Calculations on niobium-doped MoSe$_2$ with a dopant concentration of 10^19.6 cm⁻³, annealed at 425 °C after growth at 900 °C, an anion share of 0.3 and a hydrogen partial pressure of 10^−3.5 bar with r2SCAN (remark: in holes, at the solubility limit) yield a log10 of the doping limit per cubic centimeter of 20.85.
As measured, BaNb2O6 (C2221) has a band gap of 3.84 eV (powder, diffuse reflectance). Calculations on BaNb$_2$O$_6$ (barium metaniobate) (Pbam) with HSE06 hybrid DFT yield a theoretical E$_g$^dir of 4.63 eV.